When GaN (P63mc) is measured, the shear modulus is 118 GPa, the Young's modulus is 294 GPa, the C11 is 390 GPa (298 K), the C12 is 141 GPa (wurtzite, 300 K), the C13 is 106 GPa (wurtzite) and the C33 is 398 GPa (single crystal, 300 K). Calculations on wurtzite gallium nitride (P63mc) with GFN1-xTB (tight binding) yield a Voigt–Reuss–Hill shear modulus of 52.92 GPa, a VRH Young's modulus of 134.5 GPa, an elastic stiffness coefficient c11 of 175.8 GPa, an elastic stiffness coefficient c12 of 64.52 GPa, an elastic stiffness coefficient c13 of 49.44 GPa and an elastic stiffness coefficient c33 of 201.1 GPa.
Calculations on AuPbO2 (P63/mmc) with DFT (LDA) yield a N(E) within ~0.2 eV of EF of 0.365 states/eV per atom.
Calculations on MnHg2Pb2 (Fmmm) with MACE-MPA-0 (machine-learned potential) (remark: without LO-TO splitting) yield a highest-frequency Γ mode without LO–TO splitting of 173 cm-1.
Calculations on MgCdTe2 (R3m) (fixed MgZnTe2 cell) with HSE06@PBE yield a calculated smallest direct gap of 2.459 eV.
With PBEsol0, we obtain for spinel nickel germanate (ε_biax = +1.5% in the (001) plane, all other strains zero) a calculated band gap of 4.22 eV.
With DFT (r2SCAN), we obtain for Hg3Te2S (I4/mmm) (at p = 3 GPa) a calculated band gap of 0.00 eV.
Calculations on CuS (copper(II) sulfide) (P63mc) with DFT (PBE) yield a N(E) within ~0.2 eV of EF of 0.817 states/eV per atom, a mean Fermi speed of 4.122 10⁵ m/s, a Voigt–Reuss–Hill shear modulus of 14.56 GPa, a VRH Young's modulus of 41.04 GPa, an elastic stiffness coefficient c11 of 85.32 GPa and an elastic stiffness coefficient c12 of 66.08 GPa.
With rSCAN, we obtain for cubic ScPb2TaO6 (Fm-3m) (remark: doubtful: it includes the strain energy of another functional's geometry) a ΔHf of -2.62 eV/atom.
With DFT (PBEsol), we obtain for Pb2ZrTiO6 (PZT 50/50) (Amm2) (remark: doubtful) an effective mass of electrons of 0.47 m0.
With r2SCAN+rVV10, we obtain for CoNi4Si10 (Immm) (remark: doubtful: the average over energy may be far from the value at the Fermi level itself, and can even change the other way) a N(E) within ~0.4 eV of EF of 0.186 states/eV per atom.
Calculations on ScB2N3 (C2/m) with hybrid DFT (HSE06) (remark: doubtful: the cells may differ in a second way, such as a distortion that only some of them made, so their differences needn't come from the stated change) yield a calculated smallest direct gap of 2.843 eV.
Calculations on Ga4N3P (P-6m2) with HSE06@PBE yield a calculated band gap of 0.96 eV.
Calculations on FePt3B4 (Pm) with DFT (PBEsol) yield an electronic density of states at the Fermi level N(EF) of 0.357 states/eV per atom, a near-EF spin polarization of 0.94 % and a largest local spin magnetic moment μ_spin of 0.766 μB.
Calculations on WTeO6 (P21/c) with DFT (LDA) (remark: doubtful: it includes the strain energy of another functional's geometry) yield a relative energy E_rel (reference: P4mm structure) of -50.30 meV per atom.
With DFT (PBEsol), we obtain for La2SiGeO7 (Cm) a ΔHf of -2.95 eV/atom.
With GFN1-xTB (tight binding), we obtain for SnSi4C5 (R3m) (-0.5% biaxial strain in the (0001) plane) an effective mass of electrons of 0.67 m0.
With DFT (r2SCAN), we obtain for SiGe5 (I-4m2) (at p = 4.5 GPa) a calculated smallest direct gap of 0.678 eV.
Calculations on MgZnO2 (P4/mmm) (uniaxial strain ε = -3% along [100]) with PET-OMat-S (machine-learned potential) yield an energy relative to the unstrained structure of 7.155 meV per atom and a tension-positive uniaxial stress of -7.932 GPa.
Calculations on NbVN2 (Pmm2) with DFT (PBEsol) yield a longest Nb bond length in the first coordination shell of 2.236 angstrom.
With DFT (PBEsol), we obtain for LiNa2CuSe2 (P-6m2) ((0001) biaxial strain, ε = -0.5%) a wavenumber of the lowest-lying optical phonon at the Brillouin zone centre (negative if imaginary) of 61.03 cm-1.
With HSE03, we obtain for SrGeMoO6 (P312) a calculated smallest direct gap of 3.046 eV.
Calculations on Ga5AlN6 (Cm) (at p = 7.5 GPa) with HSE06@PBE yield a calculated smallest direct gap of 3.625 eV.
With rSCAN, we obtain for Al2TeSe (R3m) a harmonic average of the effective mass of holes over crystal directions of 0.434 m0.
Calculations on CdAlGaS4 (I-4) ((110) biaxial strain, ε = -2%) with HSEsol yield a calculated band gap of 3.39 eV.